First-principles data

At the rVV10 level, V4Ba2Te3O18 (C2/c, #15) shows a volume of 15.3 Å³/atom. Experimentally, V4Ba2Te3O18 (C2/c) has a volume of 15.09 Å³/atom (293 K, diffraction).
At the r²SCAN+D4 level, rock-salt YSb (Fm-3m) shows a volume of 29.6 Å³/atom. When it is measured, the volume is 29.28 Å³/atom (diffraction).
At the SCAN level, cubic Laves phase Ir2La shows a volume of 18.6 Å³/atom. Experimentally, it has a volume of 18.92 Å³/atom (diffraction).
At the r²SCAN+U level, W10O29 (P2/m, #10) shows a volume of 13.8 Å³/atom. Experiment gives W10O29 (P2/m) a volume of 13.67 Å³/atom (diffraction).
At the r²SCAN+rVV10 level, Fe4CaSb12 (Im-3, #204) shows a volume of 22.6 Å³/atom.
At the HSE06 level, Na2In2GeSe6 (Cc) shows a volume of 29.8 Å³/atom. In the lab, it shows a volume of 28.33 Å³/atom (293 K, diffraction).
According to r2SCAN, BaNd2ZnO5 (I4/mcm) has a volume of 14.7 Å³/atom. As measured, it has a volume of 14.72 Å³/atom (diffraction).
At the revTPSS level, CaMg2 (P63/mmc) shows a volume of 28.0 Å³/atom. Experimentally, CaMg2 (P63/mmc) has a volume of 28.74 Å³/atom (293 K, diffraction).